## rhombohedral AuInSn (R-3m, #166)
r2SCAN results
formation energy per atom: -0.2 eV per atom

## tetragonal SrMg<sub>2</sub>AuGa (I4mm, #107)
LDA results
remark: doubtful: it includes the strain energy of another functional's geometry
formation energy per atom: -0.5 eV per atom

## LiAlO2 (R-3m)
LDA results
remark: doubtful: it includes the strain energy of another functional's geometry
formation energy per atom: -2.8 eV per atom
experimental value: LiAlO2 (P41212): formation enthalpy -1190 kJ/mol (298 K, Kubaschewski's thermochemical tables)

## triclinic Pt<sub>10</sub>SiGe (P-1, #2)
AM05 results
remark: doubtful: it includes the strain energy of another functional's geometry
formation energy per atom: -0.2 eV per atom

## orthorhombic ScHf<sub>2</sub>N<sub>3</sub> (Immm, #71)
rSCAN results
formation energy per atom: -2.1 eV per atom

## orthorhombic PbCdSe<sub>2</sub> (Pmc2<sub>1</sub>, #26)
PBEsol results
formation energy per atom: -0.4 eV per atom

## monoclinic NaLi<sub>5</sub>O<sub>6</sub> (Cm, #8)
PBEsol+D3 results
formation energy per atom: -1.5 eV per atom

## Y2RuZn (P4/mmm)
r2SCAN results
formation energy per atom: -0.4 eV per atom

## tetragonal Cs<sub>2</sub>RuBr<sub>2</sub>Cl<sub>4</sub> (I4/mmm, #139)
r2SCAN results
remark: doubtful: the run may have ended in a false, metastable or unconverged electronic or spin state
formation energy per atom: -1.5 eV per atom

## trigonal CsCaSbBr<sub>6</sub> (P312, #149)
SCAN results
remark: doubtful: it includes the strain energy of another functional's geometry
formation energy per atom: -1.7 eV per atom

## monoclinic Cr<sub>3</sub>Mo<sub>2</sub>WB<sub>6</sub> (C2, #5)
PBEsol results
formation energy per atom: -0.5 eV per atom

## CaPtCuGe2 (I-4m2)
SevenNet-0 (machine-learned potential) results
formation energy per atom: -0.6 eV per atom

## tetragonal MoFe<sub>8</sub> (I4/mmm, #139)
r2SCAN results
remark: doubtful
formation energy per atom: 0.1 eV per atom

## tetragonal Ca<sub>2</sub>AuPd (P4/mmm, #123)
HSE06 results
formation energy per atom: -0.7 eV per atom

## rhombohedral YScSe<sub>2</sub> (R3m, #160)
r2SCAN results
formation energy per atom: -1.9 eV per atom

## La2GaSn (Amm2)
r2SCAN results
formation energy per atom: -0.8 eV per atom

## orthorhombic Mg<sub>3</sub>HgS<sub>3</sub>Te (Pmm2, #25)
PBEsol results
formation energy per atom: -1.0 eV per atom

## orthorhombic Cd<sub>3</sub>S<sub>2</sub>Te (Cmc2<sub>1</sub>, #36)
r2SCAN results
formation energy per atom: -0.7 eV per atom

## CsRb2I3 (P-3m1)
PBEsol results
formation energy per atom: -1.7 eV per atom

## cubic MgLaCuGa (F-43m, #216)
r2SCAN results
formation energy per atom: -0.3 eV per atom

## monoclinic HgIn<sub>2</sub>Te<sub>2</sub>Se<sub>2</sub> (P2, #3)
optB88-vdW results
formation energy per atom: -0.4 eV per atom

## Ba3CaP4As4 (Cm)
r2SCAN results
remark: doubtful: it relaxed to a cell whose proportions differ from the given one's by over 8%
formation energy per atom: -0.9 eV per atom

## BaPd2Ag4 (I4/mmm)
SOGGA results
formation energy per atom: -0.1 eV per atom

## monoclinic Ca<sub>2</sub>SiO<sub>4</sub> (C2/c, #15)
MACE-MPA-0 (machine-learned potential) results
formation energy per atom: -3.2 eV per atom
experimental value: Ca2SiO4 (monoclinic, P21/c): formation enthalpy -2255.2 kJ/mol (298 K)